Simulation summary

compound; symmetry; system; theory; remark; result; measured
tetragonal Ag2InGaTe4; I-42m, #121; -; PET-OMAD-S (machine-learned potential); -; "shear modulus (Hill average) 17.79 GPa; Young's modulus (Hill average) 47.21 GPa; elastic constant C11 59.98 GPa; elastic constant C12 38.12 GPa; elastic constant C13 37.62 GPa; elastic constant C33 61.73 GPa"; -
trigonal MgTiCl6; P3, #143; -; GW (G₀W₀@r2SCAN); -; calculated band gap 4.1 eV; -
monoclinic VSnS2Se2; Pm, #6; -; DFT-LDA; -; "density of states within about 0.2 eV of the Fermi level 0.500 states/eV per atom; spin polarisation near the Fermi level 23.39 %; largest spin moment on one atom 0.540 μB"; -
orthorhombic KGeO2H; Cmcm, #63; -; DFT (PBEsol); -; formation energy -1.0 eV per atom; -
tetragonal Ta3Cu5; P4/mmm, #123; biaxial ε_∥ = +2.4%, (001) plane; HSE06 hybrid DFT; -; density of states within about 0.2 eV of the Fermi level 0.678 states/eV per atom; -
tetragonal AuCuBi2O2Se2; P-4m2, #115; -; HSE06 hybrid DFT; -; calculated band gap 0.9 eV; -
tetragonal VFe2; I4/mmm, #139; -; r2SCAN meta-GGA; doubtful; "density 7.339 g/cm³; mean distance to the nearest neighbour 2.516 Å; lattice constant a 2.940 Å; lattice constant c 8.515 Å; mean distance from the Fe site to its 14 nearest neighbours 2.684 Å"; -
rhombohedral Ni3AgCu2In2; R3m, #160; -; DFT (PBEsol); -; volume 14 Å³ per atom; -
orthorhombic ordered Sn0.5Si0.5C3; Amm2, #38; -; rev-vdW-DF2; doubtful: the k-mesh, or the interpolation on it, may be too coarse; "reflectance at 589 nm 19.65 %; refractive index at 589 nm 2.192; extinction coefficient at 589 nm 0.850"; -
tetragonal Ga8P2As4BiSb; I-42m, #121; -; HSE06 hybrid DFT; -; calculated smallest direct gap 0.782 eV; -
orthorhombic arsenic dioxide; Pmna, #53; pressure: 6 GPa; vdW-DF-C09; -; density of states within about 0.4 eV of the Fermi level 0.040 states/eV per atom; -
Mo4AlGeC2; P-6m2; +1.2% biaxial strain in the (10-10) plane; r2SCAN meta-GGA; -; "density of states within about 0.2 eV of the Fermi level 0.551 states/eV per atom; energy relative to the unstrained cell 4.583 meV/atom; mean in-plane stress, positive in tension 4.494 GPa"; -
tetragonal tantalum arsenide; I4_1md, #109; +1% [100] uniaxial strain; DFT (PBEsol); -; volume 17 Å³ per atom; -
CSe2; P42/mnm; at 2 GPa; SOGGA; doubtful; hole mass (harmonic mean over directions) 0.624 m_e; -
monoclinic In2Al6N4Sb3As; Cm, #8; -; r2SCAN meta-GGA; -; density of states within about 0.4 eV of the Fermi level 0.133 states/eV per atom; -
ZrNbMo2Cr4C4; I4mm; at 2.5 GPa; DFT (PBEsol); -; volume 11 Å³ per atom; -
Chevrel-phase Mo3Te4; -; -; r2SCAN meta-GGA; -; "lattice constant a 10.38 Å; lattice constant c 11.90 Å; density 7.159 g/cm³; mean distance to the nearest neighbour 2.714 Å; shortest distance from Te to its first shell of neighbours 2.741 Å; longest distance from Te to its first shell of neighbours 2.894 Å"; a = 10.179, c = 11.674 Å (293 K, diffraction)
tetragonal AgRu; P4/mmm, #123; -; DFT (PBEsol); -; formation energy 0.7 eV per atom; -
trigonal Co4Pt3Ni3; P3m1, #156; -; r2SCAN+rVV10; -; formation energy 0.0 eV per atom; -
orthorhombic lithium metathiogermanate; Imm2, #44; -; HSE06 hybrid DFT; -; "onset of strong absorption (10 per μm) 4.372 eV; reflectance at 589 nm 15.81 %; refractive index at 589 nm 2.320; extinction coefficient at 589 nm 0.000; refractive index at 193 nm 2.455; extinction coefficient at 193 nm 1.144"; -
orthorhombic Ba2ScBiPb2O9; Cmmm, #65; -; DFT (PBEsol); -; median energy of the optical transitions 5.013 eV; -
monoclinic BaCuMnTe3; P2_1/m, #11; -; r2SCAN meta-GGA; -; net magnetic moment 0.7 μB per atom; -
orthorhombic Sr3ZnO4; Amm2, #38; using the Ba3ZnO4 cell parameters; GW (G₀W₀@r2SCAN); -; calculated band gap 3.0 eV; -
cubic TiCo; Pm-3m, #221; biaxial ε_∥ = -1%, (110) plane; DFT (PBEsol); -; net magnetic moment 0.3 μB per atom; -